formula, symmetry, system, theory, result, experiment
Ga4CoLu2Ge2, #139, -, r2SCAN, ΔHf -0.53 eV atom⁻¹, -
Zn5TeSe4, I-4, -, r2SCAN+rVV10, shallow-donor binding energy in the hydrogenic effective-mass approximation 18.7 meV; orbit radius of a donor electron in the hydrogenic model 39.9 angstrom; static relative permittivity εr screening a point charge 9.6, -
Au7PS6, #198, -, "r2SCAN, without spin-orbit coupling, over all directions", electron effective mass 4.10 m₀, -
Y3Pd, Pnma, -, r2SCAN, K0 54 GPa, -
LaAsTe, #62, -, r2SCAN, energy cost of the most favourable interchange of two atoms of different species 1.05 eV, -
Co3MnGe2, #164, -, r2SCAN, ΔHf -0.19 eV atom⁻¹, -
Sr7Ge3O2, Cmmm, -, r2SCAN, largest local moment 0.17 μ_B; saturation magnetic polarisation Js 0.00 T; magnitude of the spin polarisation P at the Fermi energy 0.00 %; min(E_non-FM) − EFM -17 meV per magnetic atom, -
NiSi64, #166, "(10-11) facet, non-spin-polarized", r2SCAN, ionization energy 5.02 eV, -
SnMgSb2, #122, pair: Mg Sn, a learned potential, "lowest two-atom swap energy from a machine-learned potential (MLIP-relaxed cells, no DFT relaxation) 0.70 eV; lowest alternative site-ordering energy with the crystal as zero, by MLIP on cells optimised with the MLIP and not DFT (smallest cells, or any cell when clearly below zero) 22 meV atom⁻¹", -
Ir4La8Ca, #87, -, r2SCAN, net spin moment 0.00 μB/atom, -
ordered Hf0.25Ti0.75, #191, (11-21) facet, r2SCAN+rVV10, E_surf 2.28 J/m², -
NdVGe3, P63/mmc, (11-20) surface, PBEsol, workfunction 4.47 eV, -
β-Li2TiO3, C2/c, -, r2SCAN, ΔHf -2.87 eV atom⁻¹, formation enthalpy = -1670.7 kJ/mol (298.15 K)
SnP2S6, #146, -, HSE06, calculated electronic band gap 2.16 eV, "band gap = 2.3 eV (layered rhombohedral R3, single crystal, UV-Vis-NIR transmission)"
cubic ZrBaO3, #221, Vac_O× defect, r2SCAN, total magnetic moment change ΔM upon vacancy formation 0.00 μ_B, -
brannerite-type V2MnO6, #12, (10-1) facet, r2SCAN+rVV10, H2O adsorption energy with the functional used in this calculation -0.92 eV, -